DFT (r2SCAN) predicts that hexagonal CaCu<sub>2</sub>Si (calcium copper silicide) [P6<sub>3</sub>/mmc, No. 194] has a volume of 17.7 Å³/atom.
r2SCAN+rVV10 gives monoclinic Mg<sub>3</sub>GeSbN<sub>5</sub> [P2<sub>1</sub>, No. 4] a volume of 12.7 Å³/atom.
PBE0 gives rhombohedral Cs<sub>2</sub>Rb<sub>3</sub>KTa<sub>2</sub>O<sub>8</sub> [R3, No. 146] a volume of 24.2 Å³/atom.
r2SCAN+rVV10 predicts that rhombohedral TlBO<sub>2</sub> [R-3, No. 148] has a volume of 15.6 Å³/atom. As measured, TlBO2 (P41) has a volume of 15.91 Å³/atom (diffraction).
DFT (r2SCAN) predicts that orthorhombic Cr<sub>2</sub>C (chromium carbide) [Pnnm, No. 58] (no spin) has a volume of 9.6 Å³/atom.
DFT (r2SCAN) gives tetragonal ZnCoRhO<sub>4</sub> (zinc cobalt rhodium oxide) [P4<sub>1</sub>22, No. 91] a volume of 10.2 Å³/atom.
hybrid DFT (HSE06) gives garnet-type Li<sub>3</sub>Lu<sub>3</sub>Te<sub>2</sub>O<sub>12</sub> a volume of 11.2 Å³/atom.
r2SCAN+rVV10 gives trigonal Te<sub>3</sub>Se [P3<sub>1</sub>21, No. 152] a volume of 32.2 Å³/atom.
DFT-PBEsol predicts that Sc2SeS [P63/mmc] has a volume of 18.2 Å³/atom.
r2SCAN+D4 predicts that tetragonal Tm<sub>2</sub>CdO<sub>2</sub>Cl<sub>4</sub> [P-4m2, No. 115] has a volume of 20.9 Å³/atom.
DFT-PBEsol gives PrCu₂Al₃ [P6/mmm] a volume of 17.0 Å³/atom.
DFT (r2SCAN) predicts that Mg15Ti2O14NF4 [Pm] has a volume of 9.8 Å³/atom.
DFT (r2SCAN) gives GeSi9C10 [Pmm2] a volume of 10.5 Å³/atom.
r2SCAN+rVV10 predicts that orthorhombic HgAsP [Pna2<sub>1</sub>, No. 33] has a volume of 24.7 Å³/atom.
r2SCAN+rVV10 predicts that monteponite (CdO) has a volume of 12.9 Å³/atom. As measured, it has a volume of 12.94 Å³/atom (diffraction).
r2SCAN+rVV10 gives monoclinic Ag<sub>2</sub>Cd<sub>3</sub>SiSe<sub>6</sub> [Cc, No. 9] a volume of 24.9 Å³/atom.